DFT results

Task: estimate the rigid-ion Morse (force field) result for ordered Mg<sub>0.4</sub>Zn<sub>0.6</sub>O (R3m) ((0001) biaxial strain, ε = +2.4%).
Answer: atomic volume 12.2 Å³/atom

Q: What does PET-OMat-S+D3(BJ) (machine-learned potential) give for MoWS<sub>2</sub>Se<sub>2</sub> (P-6m2)?
A: The atomic volume is 18.6 Å³/atom.

Q: What does PBEsol give for WSiC<sub>2</sub> (Cm) ((001) biaxial strain, ε = -2.4%)?
A: The atomic volume is 11.1 Å³/atom.

Q: What does PET-OMat-S (machine-learned potential) give for Al<sub>2</sub>GaLa<sub>2</sub>As (Imm2) ((001) biaxial strain, ε = +0.8%)?
A: The atomic volume is 24.2 Å³/atom.

Task: estimate the RPBE result for SrAl2Ga2 (P-3m1) (remark: doubtful: the k-mesh, or the interpolation on it, may be too coarse).
Answer: atomic volume 25.5 Å³/atom

Task: estimate the MACE-MPA-0 (machine-learned potential) result for Mn<sub>2</sub>SrCaO<sub>6</sub> (P4/mmm) (remark: not the ground state).
Answer: atomic volume 11.3 Å³/atom

Q: What does MACE-MPA-0+D3(BJ) (machine-learned potential) give for Co4GeSi3 (R3) (+1% uniaxial strain along [11-20])?
A: The atomic volume is 10.9 Å³/atom.

Task: estimate the PBE result for ZrTi2N3 (P-3m1).
Answer: atomic volume 10.5 Å³/atom

Task: estimate the PBEsol result for YLaO<sub>3</sub> (P3m1) (at 10 gigapascals).
Answer: atomic volume 13.7 Å³/atom

Q: What does LDA give for RhCo (Pm-3m)?
A: The atomic volume is 12.0 Å³/atom.

Q: What does PET-OMat-S (machine-learned potential) give for Ba<sub>3</sub>NP (Pm-3m)?
A: The atomic volume is 32.4 Å³/atom.

Q: What does PET-MAD-S 1.6 (machine-learned potential) give for γ-Si<sub>3</sub>N<sub>4</sub> (at 4.5 gigapascals)?
A: The atomic volume is 8.1 Å³/atom.
Experiment gives Si3N4 (P63/m) at ambient pressure a volume of 10.39 Å³/atom (150 K, diffraction).

Q: What does PBEsol give for WTa (P2/m)?
A: The atomic volume is 16.5 Å³/atom.

Q: What does optB86b-vdW give for CsCl-type KBr?
A: The atomic volume is 30.7 Å³/atom.
In the lab, KBr (Fm-3m) shows a volume of 35.94 Å³/atom (diffraction).

Q: What does PBE give for orthorhombic tridymite (SiO<sub>2</sub>) (C222<sub>1</sub>)?
A: The atomic volume is 15.7 Å³/atom.
Experimentally, it has a volume of 15.08 Å³/atom (diffraction).

Task: estimate the revTPSS result for CdRb<sub>2</sub>Se<sub>2</sub>O<sub>6</sub> (R-3m).
Answer: atomic volume 17.5 Å³/atom
Experiment gives it a volume of 17.07 Å³/atom (298 K, diffraction).

Task: estimate the PET-MAD-S 1.6 (machine-learned potential) result for Al<sub>6</sub>Cu<sub>3</sub>IrRu<sub>4</sub> (Amm2) ((001) biaxial strain, ε = +1%).
Answer: atomic volume 13.3 Å³/atom

Task: estimate the rev-vdW-DF2 result for GaB<sub>2</sub>N<sub>3</sub> (Cmcm).
Answer: atomic volume 10.0 Å³/atom

Q: What does r2SCAN give for ordered GeSe<sub>0.25</sub>Te<sub>0.75</sub> (C2/m) (at 8 gigapascals)?
A: The atomic volume is 22.7 Å³/atom.

Q: What does PBEsol give for AsSb (P4/mmm)?
A: The atomic volume is 24.3 Å³/atom.
Experiment gives AsSb (R-3m) a volume of 25.35 Å³/atom (diffraction).

Task: estimate the MACE-MPA-0 (machine-learned potential) result for In3Cu5O4 (C2/m) (at 15 GPa).
Answer: atomic volume 13.0 Å³/atom

Task: estimate the PET-MAD-S 1.6 (machine-learned potential) result for PbSiGe<sub>2</sub> (P3m1) (at 1.5 gigapascals).
Answer: atomic volume 25.7 Å³/atom

Task: estimate the revPBE result for Ta<sub>2</sub>O<sub>5</sub> (Cmmm) ((001) biaxial strain, ε = +2.25%).
Answer: atomic volume 14.9 Å³/atom
Experiment gives unstrained Ta2O5 (Pmmm) a volume of 12.73 Å³/atom (diffraction).

Task: estimate the PBEsol result for Ta<sub>6</sub>ZrC<sub>7</sub> (R-3m) ((0001) biaxial strain, ε = -1.5%).
Answer: atomic volume 10.9 Å³/atom

Task: estimate the PBE result for NbLaBa<sub>2</sub>O<sub>6</sub> (Fm-3m).
Answer: atomic volume 16.7 Å³/atom
As measured, NbLaBa2O6 (C2/m) has a volume of 15.61 Å³/atom (300 K, diffraction).

Q: What does PBEsol give for Ti<sub>4</sub>CN<sub>3</sub> (R-3m) ((0001) biaxial strain, ε = +1.5%)?
A: The atomic volume is 9.6 Å³/atom.

Q: What does MACE-MPA-0 (machine-learned potential) give for Hg2SSe (P-4m2) (+0.5% biaxial strain in the (001) plane)?
A: The atomic volume is 29.2 Å³/atom.

Task: estimate the PET-OMat-S (machine-learned potential) result for NiCaGeH (P4/nmm) ((100) biaxial strain, ε = +1%).
Answer: atomic volume 15.6 Å³/atom
When unstrained NiCaGeH (P4/nmm) is measured, the volume is 15.52 Å³/atom (diffraction).

Q: What does r2SCAN give for CdNaSb (Pnma)?
A: The atomic volume is 26.8 Å³/atom.

Q: What does GFN1-xTB (tight binding) give for ZrSi<sub>5</sub>N<sub>8</sub> (Pm)?
A: The atomic volume is 12.0 Å³/atom.

Q: What does PBEsol give for Co<sub>7</sub>Fe (P4/mmm)?
A: The atomic volume is 10.5 Å³/atom.

Task: estimate the vdW-DF-C09 result for Pb4SnSe4Te (R3m).
Answer: atomic volume 29.7 Å³/atom